MoPAs (#36), (010) face, film 11.5 angstroms in thickness / r²SCAN / surface formation energy: 1.1 J/m2
Sc5IrNi4 (P4/mmm), (101) surface, 9.2 Å film / HSEsol+SOC (remark: doubtful: it includes the strain energy of another functional's geometry) / surface formation energy: 2.1 J/m2
YPd2Si2, film, in (100) orientation,, about 8 Å thick, with platinum in place of the outermost palladium / PBEsol / nearest-neighbor distance averaged over all atoms: 2.489 angstrom / thickness between the outermost atoms: 6.579 angstrom / shortest interatomic distance between a substituted site and the remainder of the film: 2.350 angstrom
Ru3CoRh2Al6 (#65), neutral missing ruthenium atom (v_Ru) (site 1 of 2), supercell of 36 atoms / r2SCAN+rVV10 / average DOS within approximately ±0.4 eV of the Fermi level: 0.399 states/eV per atom
BaRuIrAs2 (#119), (100) face, film 8.2 angstroms in thickness / HISS (remark: doubtful: it includes the strain energy of another functional's geometry) / surface formation energy: 1.2 J/m2
Sc5HfZn6 (#65), (010) face, film 20.9 angstroms in thickness / mBEEF (remark: doubtful: it includes the strain energy of another functional's geometry) / surface formation energy: 1.4 J/m2
NbNi8 (#139), (100) face, film 11.2 angstroms in thickness / PBEsol / E_vac − EF: 4.9 eV
L12 TiPd3 / N12 / average DOS within approximately ±0.4 eV of the Fermi level: 0.945 states/eV per atom
CaCuP (#194) / r²SCAN (remark: doubtful: the average over energy may be far from the value at the Fermi level itself, and can even change the other way) / average DOS within approximately ±0.4 eV of the Fermi level: 0.167 states/eV per atom
Ca4TiN4 (#2), bismuth at the titanium position (Bi_Ti), 1/4 substitution / HSE06 / calculated largest energy gap near the Fermi level: 1.180 eV / calculated HOMO-LUMO energy gap ΔEHL: 1.180 eV / total spin magnetic moment of the cell: 1 μ_B / largest on-site spin moment: 0.398 μ_B
Sr2CaPt7Al2 (R-3m), Cd substituting for Al, 25% Cd / r²SCAN / average DOS within approximately ±0.4 eV of the Fermi level: 0.414 states/eV per atom
BaScAu (#129) / r2SCAN+SOC (remark: doubtful: it includes the strain energy of another functional's geometry) / ΔHf: -0.6 eV per atom
Hf6ZnSn2 (P-62m), (10-10) surface, 6.6 Å film / HISS / calculated bandgap: 0.0 eV
MgHg2Zn2Se5 (#119), cadmium at the magnesium position (Cd_Mg), 1/5 substitution / DD-PBE0 / calculated largest energy gap near the Fermi level: 1.208 eV / calculated HOMO-LUMO energy gap ΔEHL: 1.208 eV
LaAuN (P4/nmm) / HSE06 / calculated bandgap: 0.0 eV
312 MAX phase Hf3C2Sn / r²SCAN / lattice parameter a: 3.326 angstrom / lattice parameter c: 19.68 angstrom; vs measured: a = 3.316, c = 19.611 Å (polycrystal)
TaRhCoZn (F-43m), (110) surface, 4.2 Å film / optPBE-vdW / average DOS within approximately ±0.2 eV of the Fermi level: 0.562 states/eV per atom / largest on-site spin moment: 0.000 μ_B
Hf2MoPtSi2 (#26), (010) face, film 15.4 angstroms in thickness / rev-vdW-DF2 (remark: doubtful: it includes the strain energy of another functional's geometry) / surface formation energy: 2.5 J/m2
Hf2PSe (#160), (11-20) face, film 7.2 angstroms in thickness / r2SCAN+rVV10 (remark: doubtful: it includes the strain energy of another functional's geometry) / surface formation energy: 1.5 J/m2
stannite-type Cu2HgSiTe4 / r²SCAN / lattice parameter a: 6.151 angstrom / lattice parameter c: 11.84 angstrom; vs measured: a = 6.092, c = 11.831 Å (stannite, 300 K)
NaCl-type cadmium(II) sulfide / r²SCAN / median energy of optical transitions: 5.006 eV
MgYRh4Sb2 (#166), (11-20) face, film 6.7 angstroms in thickness / HSE06 (remark: doubtful: it includes the strain energy of another functional's geometry) / surface formation energy: 1.3 J/m2
U2Ni2Sn (#127), (100) face, film 13.3 angstroms in thickness / PBEsol / magnetization M: 0.4 μ_B/atom
scheelite-type calcium molybdate, aluminum at the molybdenum position (Al_Mo), 25% Al doping / HSE06 / lattice parameter a: 5.226 angstrom / lattice parameter c: 11.52 angstrom / mean dopant–neighbour distance over the 4 closest atoms: 1.768 angstrom / per-atom volume change ΔV/V0: 0.011 %
Ca4GeTe5 (#79) / PBEsol / atomic volume: 30 Å³/atom
orthorhombic barium disilicide, fluorine at the silicon position (F_Si) (site 1 of 3), 3.12% F doping / HLE17 (remark: doubtful: the result may have an error that comes from the set-up or the analysis) / largest on-site spin moment: 0.161 μ_B
Sc2PbZrO6 (#146), neutral zirconium antisite on the scandium site (Zr_Sc) (site 1 of 2), supercell of 70 atoms / DD-RSH-CAM / calculated largest energy gap near the Fermi level: 3.136 eV / calculated HOMO-LUMO energy gap ΔEHL: 1.922 eV / total spin magnetic moment of the cell: 1 μ_B / largest on-site spin moment: 0.272 μ_B
TaSnSe2 (P63/mmc), (11-20) surface, 5.1 Å film / PBEsol / average DOS within approximately ±0.2 eV of the Fermi level: 0.534 states/eV per atom
RhPd2Cu5 (#139) / PET-MAD-S 1.6 (machine-learned potential) / c44: 100.0 GPa / νH: 0.367 / longitudinal wave velocity of the polycrystalline aggregate: 4.630 km s⁻¹ / transverse elastic wave velocity in the polycrystal: 2.125 km s⁻¹ / θD from elastic constants: 305.3 K
K2MgCoH6 (P-3m1), (11-20) surface, 5.7 Å film / r2SCAN+rVV10 / surface formation energy: 0.4 J/m2
Sc2PBi (R3m) / LDA (remark: doubtful: it includes the strain energy of another functional's geometry) / ΔHf: -1.1 eV per atom
CaIn2Te4 (#66), bromine at the tellurium position (Br_Te) (site 2 of 2), 1/16 substitution / r²SCAN / lattice parameter a: 7.282 angstrom / cell length b: 11.49 angstrom / lattice parameter c: 11.61 angstrom / mean dopant–neighbour distance over the 2 closest atoms: 3.073 angstrom / per-atom volume change ΔV/V0: -0.534 %